Calculated properties

BaSrZrTiO6 (Pmmm) / LAK (remark: doubtful: it includes the strain energy of another functional's geometry) / formation energy: -3.55 eV per atom
GeTa₂C₂Sn (P3m1, no. 156) / PET-MAD-S 1.6 (machine-learned potential) / formation energy: 0.30 eV per atom
Ga3Al3NSb5 (Pmm2) / GGA-PBE / theoretical density: 4.777 g/cm3 / mean nearest-neighbour distance: 2.554 Å / length of lattice vector a: 4.218 Å / b: 4.222 Å / unit cell dimension c: 17.82 Å / average distance from the Sb site to its 4 nearest neighbors: 2.658 Å
TaNbS5 (Pm) / GGA-PBE / length of lattice vector a: 4.913 Å / b: 4.764 Å / unit cell dimension c: 7.790 Å / theoretical density: 4.165 g/cm3 / mean nearest-neighbour distance: 2.391 Å / conventional unit cell angle β: 108.3 degrees
C14 ZrFe2 (P63/mmc), at 4.5 GPa / r2SCAN meta-GGA / net spin moment: 1.19 μ_B/atom [lab value: ZrFe2 (C15, Fd-3m) at ambient pressure: saturation moment per atom 1.07 μB]
tin platinum selenide Sn₃PtSe₈ (C2/m, no. 12), +1% (001) biaxial strain / HSE06@PBE / calculated lowest direct band-gap energy E_dir: 1.357 eV
magnesium cadmium zinc selenide Mg₂CdZnSe₄ (P4mm, no. 99) / GGA-PBE / formation energy: -0.81 eV per atom
gallium phosphide GaP (R3̄m, no. 166) / SCAN (remark: doubtful: it includes the strain energy of another functional's geometry) / formation energy: -0.31 eV per atom [lab value: GaP (cubic, F-43m): formation enthalpy -102 kJ/mol]
cadmium beryllium fluoride CdBe₃F₈ (C2/m, no. 12) / GW (G₀W₀@PBEsol) / calculated VBM–CBM gap: 8.95 eV
tungsten molybdenum telluride WMo₃Te₈ (Imm2, no. 44), ε = +1.5% along [001], all other strain components zero / DFT-LDA / harmonic mean of the directional hole effective masses: 1.294 m_0
copper gallium aluminum oxide Cu₂GaAlO₄ (P3̄m1, no. 164) / DFT-LDA / calculated lowest direct band-gap energy E_dir: 1.891 eV
Ge2Sb2Te5 (Cm), -2% biaxial strain in the (001) plane / SevenNet-l3i5 (machine-learned potential) / atomic volume: 31.5 A^3/atom
3R-MoS2 (R3m), -1.5% biaxial strain in the (0001) plane / GFN1-xTB (tight binding) (remark: doubtful: it relaxed to a cell whose proportions differ from the given one's by over 8%; without LO-TO splitting) / ω_max(Γ): 412 cm^-1 [lab value: unstrained MoS2 (P63/mmc): highest zone-centre phonon 470 cm⁻¹ (300 K, infrared reflectivity)]
Mn3GaN (Pm-3m) / GGA-PBE / net spin moment: 0.60 μ_B/atom
Mn-Mo-Ga compound MnMoGa₂ (P2₁/m, no. 11) / MACE-MPA-0 (machine-learned potential) / atomic volume: 14.5 A^3/atom
HfSnO4 (I41/a), at 8 GPa / PET-OMAD-S (machine-learned potential) / atomic volume: 10.8 A^3/atom